Simulation summary

Compound & Space group & System & Method & Remark & Energy of formation [eV/atom] & measured \\
\hline
W$_{2}$MoSiC$_{4}$ & P3m1 & P3m1 configuration, 30% heteroatomic pairs & PBEsol & - & 0.39 & - \\
CeAs$_{5}$ & P2$_{1}$/m & - & PET-OMat-S (machine-learned potential) & - & -0.42 & - \\
cadmium sulfide (CdS) & P4$_{2}$/mnm & - & PBEsol & - & -0.58 & CdS (P63mc): formation enthalpy = -161.92 kJ/mol (298 K) \\
AgGa$_{3}$As$_{2}$Te$_{2}$ & P$\bar{4}$m2 & - & optPBE-vdW & - & -0.27 & - \\
MgHg$_{2}$S$_{3}$ & Cm & atomic ordering with Cm symmetry & PBEsol & - & -0.58 & - \\
Nb$_{3}$V$_{5}$Ag & Imm2 & - & PET-OMat-S (machine-learned potential) & - & 0.13 & - \\
Hf$_{3}$NbCN$_{3}$ & Amm2 & - & PET-OMat-S (machine-learned potential) & - & -1.46 & - \\
Co$_{5}$Cu$_{2}$Ti$_{7}$ & P4/mmm & - & BEEF-vdW & doubtful: it includes the strain energy of another functional's geometry & -0.25 & - \\
RhCuAl$_{4}$ & C2/m & - & MACE-MPA-0 (machine-learned potential) & - & -0.42 & - \\
Ta$_{2}$Co$_{2}$Al & P4/mbm & - & r2SCAN & - & -0.23 & - \\
Sn$_{2}$Si$_{4}$C$_{3}$Ge$_{3}$ & Pmm2 & - & PBEsol & - & 0.36 & - \\
HfPd3Si5 & Imm2 & - & HSE06 & doubtful: it includes the strain energy of another functional's geometry & -0.34 & - \\
Co$_{4}$AuGa$_{5}$ & P4/mmm & - & r2SCAN & - & -0.16 & - \\
BaRh$_{3}$Cd$_{2}$ & P6/mmm & - & PBEsol & - & -0.08 & - \\
ScGaBr6 & Fm-3m & - & r2SCAN & - & -1.28 & - \\
CFTS (Cu$_{2}$FeSnS$_{4}$) & I$\bar{4}$2m & - & LDA & not the ground state; doubtful: it includes the strain energy of another functional's geometry & -0.45 & formation enthalpy = -417.3 kJ/mol (298.15 K, calorimetry of reaction from binary sulfides) \\